First-principles data

yttrium oxide fluoride (YOF) [P21/m, monoclinic] by DFT (r2SCAN) -> bulk modulus 90 GPa
ferroelectric orthorhombic zirconium(IV) oxide by DFT (r2SCAN) -> bulk modulus 205 GPa [observed: ZrO2 (ZrO2 type, 7-coordinated, P21/c): bulk modulus 210 GPa]
FeSbSe [P21/c] by r²SCAN+rVV10 -> bulk modulus 123 GPa
TlNbO2F2 [Pc] by r²SCAN+rVV10 -> bulk modulus 59 GPa
MgNi2O4 (magnesium nickel oxide) [I41/amd, tetragonal] by r²SCAN+U -> bulk modulus 168 GPa
Li4ThTe4 (lithium thorium telluride) [P-3m1, trigonal] by r²SCAN+D4 -> bulk modulus 16 GPa
Cd2SbI [I-42d] by r²SCAN+rVV10 -> bulk modulus 29 GPa
CaSnSe2 (calcium tin selenide) [R-3m, rhombohedral] by r²SCAN+rVV10 -> bulk modulus 54 GPa
Be2AlF7 (beryllium aluminum fluoride) [R-3, rhombohedral] by DFT (r2SCAN) -> bulk modulus 28 GPa
Hf2Nb9Tc intermetallic [P4/mmm, tetragonal] by DFT (r2SCAN) -> bulk modulus 166 GPa
BeHf2GeTe [P-6m2, hexagonal] by r²SCAN+rVV10 -> bulk modulus 125 GPa
Mo2VLa2TlO12 [P4/nbm, tetragonal] by DFT (r2SCAN) -> bulk modulus 72 GPa
CdTlCsTe2Se [Cc, monoclinic] by r²SCAN+rVV10 -> bulk modulus 24 GPa
C49-titanium disilicide by r²SCAN+rVV10 -> bulk modulus 138 GPa [observed: TiSi2 (Fddd): bulk modulus 148.9 GPa (single crystal, Hill average of Nakamura's measured elastic constants)]
MgBe4Se5 (magnesium beryllium selenide) [I-4, tetragonal] by r²SCAN+rVV10 -> bulk modulus 74 GPa
LiTaIr2 intermetallic [Fm-3m, cubic] by DFT (r2SCAN) -> bulk modulus 243 GPa